Calculated properties

HSE06 run on In2Al6AsPSb6 [Cm], under biaxial strain of -4.5% in the (001) plane, other dimensions fixed finished: theoretical energy gap = 0.66 eV
HSE06 run on ordered Sr0.8Ca0.2S [I4/mmm] finished: theoretical energy gap = 3.45 eV
HSE06 run on RuB [P-6m2] finished: theoretical energy gap = 0.00 eV
PBEsol run on Sb3Te3O [P6_3/m] finished: theoretical energy gap = 0.00 eV
DD-PBE0 run on BaHTeI [P6_3mc] finished: theoretical energy gap = 3.93 eV
HSE06 run on double perovskite cesium sodium indium chloride finished: theoretical energy gap = 4.52 eV; vs expt.: optical gap = 4.9 eV (powder, UV-vis absorption)
AM05 run on Ga2BiO5 [C2/c] finished: theoretical energy gap = 0.00 eV
vdW-DF-cx run on Ti3Ru2Ir [I4/mmm] finished: theoretical energy gap = 0.00 eV
HSE06 run on MgZn3STe3 [Amm2], -2% strain applied along the [100] axis finished: theoretical energy gap = 1.31 eV
r2SCAN run on In2ZnN [Cmcm], +3% strain applied along the [100] axis finished: theoretical energy gap = 0.00 eV
PBEsol+DMFT run on MnPd4 [P-1], -0.5% strain applied along the [010] axis finished: theoretical energy gap = 0.00 eV
r2SCAN run on GeSi4C4Sn [I-4] finished: theoretical energy gap = 1.31 eV